DFT results

Na7NbO6 [R3] | MACE-MPA-0 (machine-learned potential) | mean atomic volume: 13.6 Å³/atom
GeNbY [#129] | PBEsol | lowest optical phonon frequency at Γ (imaginary shown as negative): 110.8 cm^-1
Al4As2PSb [#121], uniaxial strain ε = +3% along [100] | DD-RSH-CAM | calculated energy gap: 1.70 eV
CsRbZn2Bi2 [P4mm] | HSE06 (remark: without LO-TO splitting) | top zone-centre optical mode: 154 cm^-1
La4Lu2O9 [#156] | PET-OMAD-S (machine-learned potential) (remark: doubtful: it relaxed to a cell whose proportions differ from the given one's by over 8%) | C44: 127.6 GPa | Poisson's ratio (Voigt–Reuss–Hill average): 0.189 | longitudinal wave speed cL in a polycrystal: 6.172 km/s | transverse acoustic velocity vT in polycrystalline form: 3.824 km/s | Debye characteristic temperature from elastic data: 510.4 K
Zr4CN3 [Pm] | r²SCAN | electron-phonon coupling parameter: 0.651 | electronic mean free path at T = 300 K: 2.949 nm
ordered Hg0.25Mg0.75Se [#38] | HSE06 | calculated energy gap: 1.96 eV
C4CaS4 [#141] | SevenNet-0+D3(BJ) (machine-learned potential) | enthalpy of formation: -0.01 eV/atom
GeSi2Zr [#139] | PBEsol | lowest optical phonon frequency at Γ (imaginary shown as negative): 87.24 cm^-1
CsScSeTe [#160], fixed CsYSeTe cell | r²SCAN | average nearest-neighbor distance: 3.134 Å | mean bond length between the Sc site and its 6 nearest neighbours: 2.940 Å
ZrNi2In [P63/mmc] | MACE-MPA-0 (machine-learned potential) | enthalpy of formation: -0.42 eV/atom
Ag2PdTi3 [#123] | r2SCAN+D3(BJ)-ATM | calculated energy gap: 0.00 eV
4H-SnS2 [P63mc] | rev-vdW-DF2 | lowest optical phonon frequency at Γ (imaginary shown as negative): 28.75 cm^-1 | Tr(κL)/3 at 300 K: 8.971 W/mK | κL perpendicular to c at 300 K: 12.53 W/mK | c-axis lattice thermal conductivity at 300 K: 1.860 W/mK | isotropic average of the lattice thermal conductivity tensor at 300 K in the absence of isotopic disorder: 9.148 W/mK [observed: SnS2 (P-3m1): thermal conductivity = 3.45 W/(m K) (nanostructure, 16 nm, in the basal plane, 295 K, microfabricated thermoelectric measurement platform)]
AlCTi [#129] | r²SCAN | enthalpy of formation: -0.58 eV/atom
AsPZn [#24] | r2SCAN+SOC | electron effective mass: 0.23 m_e
dimolybdenum trioxide (Mo2O3) [#167], under uniaxial strain of +1.5% in the [11-20] direction, other dimensions fixed | r²SCAN | average nearest-neighbor distance: 2.055 Å | shortest O–neighbor distance in the first coordination shell: 2.055 Å | distance from O to its farthest first-shell neighbor: 2.137 Å